Calculations on ScInN2 (P-4m2) with DFT-PBEsol yield a hole mass (harmonic mean over directions) of 1.103 m_e, a shear modulus (Hill average) of 44.04 GPa, a Young's modulus (Hill average) of 119.7 GPa, an elastic constant C11 of 232.5 GPa and an elastic constant C12 of 76.59 GPa.
As measured, Si0.5Ge0.5 (diamond-type random alloy, Fd-3m) has a highest zone-centre phonon of 490 cm⁻¹ (film, 300 K, Raman scattering). Calculations on zinc blende SiGe (1 GPa) with Tersoff (force field) (remark: without LO-TO splitting) yield a highest zone-center phonon of 453 cm⁻¹.
Calculations on Sn3Ge3N8 (P-6) (-2% biaxial strain in the (0001) plane) with DFT-PBEsol yield a lattice constant a of 8.245 Å, a lattice constant c of 3.261 Å, a density of 5.935 g/cm³, a mean distance to the nearest neighbour of 1.888 Å, a shortest distance from N to its first shell of neighbours of 1.823 Å and a longest distance from N to its first shell of neighbours of 2.104 Å.
As measured, SrO (Fm-3m) has a C44 of 59 GPa (rock salt, single crystal). Calculations on rock salt strontium monoxide with DFT-PBE yield an elastic constant C44 of 54.26 GPa.
Calculations on AlGa2In3Sb6 (C222) with DFT-PBEsol yield a volume of 31.6 Å³ per atom.
Calculations on Ti6CN5 (P2/m) ((001) biaxial strain, ε = +2.4%) with GFN1-xTB (tight binding) yield an energy relative to the unstrained cell of 14.14 meV/atom and a mean in-plane stress, positive in tension of 9.014 GPa.
With GLLB-SC, we obtain for sodium metagermanate (Na2GeO3) (Cmc21) ((001) biaxial strain, ε = +1.5%) (remark: doubtful) a hole mass (harmonic mean over directions) of 3.760 m_e.
Calculations on Hf2WSiO8 (Pm) (4.5 GPa) with DFT-r2SCAN yield a volume of 10.8 Å³ per atom.
With DFT (LDA), we obtain for a two-dimensional (2D) nanosheet of molybdenum(IV) sulfide (MoS2) a mean distance to the nearest neighbour of 2.401 Å, a height between the outermost atoms of 3.219 Å, a lattice constant a of 3.087 Å and a mean distance from the Mo site to its 6 nearest neighbours of 2.401 Å.
With DFT-PBEsol, we obtain for Cd3ZnS2Se2 (Pm) (-2.4% biaxial strain in the (001) plane) an electron effective mass of 0.09 electron masses.
Calculations on MoSSe (P3m1) ((0001) biaxial strain, ε = +0.75%) with PBE+D3(BJ) yield a strain normal to the (0001) plane of -0.278 %.
Calculations on NiFe2 (I4/mmm) with PW91 yield a formation energy of -0.03 eV per atom.
Calculations on Ti3Zr2N5 (R-3m) (3 GPa) with revPBE yield a density of states within about 0.2 eV of the Fermi level of 0.389 states/eV per atom.
With DFT-PBEsol, we obtain for a sheet of Pt2SSe3 (-2% biaxial strain in its plane) (remark: doubtful) an electron affinity of 4.17 eV.
Calculations on PtRuBe2 (P4/mmm) with DFT-PBEsol yield an elastic Debye temperature of 463.0 K.
With MACE-MPA-0 (machine-learned potential), we obtain for SnHfSr2O6 (P4/mbm) a highest zone-centre vibration of the computed cell of 778.2 cm⁻¹ and an energy relative to the I4/m order of 10.54 meV/atom.
Calculations on beta-cristobalite silicon(IV) oxide (Fd-3m) (+1.2% [001] uniaxial strain) with DFT-PBE yield an energy relative to the unstrained cell of 0.608 meV/atom and a uniaxial stress, positive in tension of 0.930 GPa.
Calculations on In4PAs2Sb (Pmm2) with DFT-PBE (remark: without LO-TO splitting) yield a highest zone-center phonon of 288 cm⁻¹.
With DFT (LDA), we obtain for GaAlN2 (Pm) a volume of 10.7 Å³ per atom.
With DFT-PBE, we obtain for PbK2SiTe4 (C2/m) ((001) biaxial strain, ε = -0.75%) a lattice constant a of 16.71 Å, a lattice constant b of 4.184 Å, a lattice constant c of 7.949 Å, a density of 5.038 g/cm³, a mean distance to the nearest neighbour of 3.035 Å and a shortest distance from Te to its first shell of neighbours of 2.785 Å.
With PW91, we obtain for layered lithium nickel dioxide (R-3m) ((0001) biaxial strain, ε = -1.5%) a mean Fermi velocity of 1.668 10⁵ m/s, a spin polarisation near the Fermi level of 100 % and a largest spin moment on one atom of 0.786 μB.
With EAM (force field), we obtain for FePt2Cu (Pmmm) (-1% uniaxial strain along [010]) an energy relative to the unstrained cell of 0.365 meV/atom and a uniaxial stress, positive in tension of -0.881 GPa.
Calculations on Ge3Si3N8 (R3) ((0001) biaxial strain, ε = -1.5%) with PBE0@PBE yield a theoretical smallest direct gap of 5.655 eV.
With DFT-PBEsol, we obtain for L12 Ag3Mg ((001) biaxial strain, ε = +1%) (remark: without LO-TO splitting) a highest zone-center phonon of 226 cm⁻¹.
Calculations on a two-dimensional (2D) nanosheet of In4TeSeS2 with B3LYP+D3(BJ)-ATM yield a theoretical band gap of 2.35 eV.
Calculations on WAgO3 (Pm-3m) with DFT-PBEsol (remark: without LO-TO splitting) yield a highest zone-center phonon of 640 cm⁻¹.
With DFT (LDA), we obtain for SnGe2N4 (Imma) (+2% (001) biaxial strain, out-of-plane dimension fixed) a hole mass (harmonic mean over directions) of 0.740 m_e.
With GLLB-SC, we obtain for aluminium arsenide (AlAs) a hole mass (harmonic mean over directions) of 0.278 m_e.
With DFT-PBE, we obtain for ZrTaSiN (R3m) a theoretical band gap of 0.00 eV.
Measurements on Cu2O (cuprite, Pn-3m) at ambient pressure find a band gap of 2.0 eV. Calculations on cuprite dicopper oxide (9 GPa) with GW (G0W0 from PBEsol) yield a theoretical smallest direct gap of 1.031 eV.
With DFT-PBEsol, we obtain for AlTi4C2As (P-6m2) (+1% [1-100] uniaxial strain) a density of states within about 0.2 eV of the Fermi level of 0.527 states/eV per atom, an energy relative to the unstrained cell of 0.860 meV/atom and a uniaxial stress, positive in tension of 1.755 GPa.
As measured, MgF2 (P42/mnm) has a band gap of 12.0 eV. Calculations on fluorite-type MgF2 (Fm-3m) with DFT-PBEsol yield a theoretical smallest direct gap of 6.913 eV.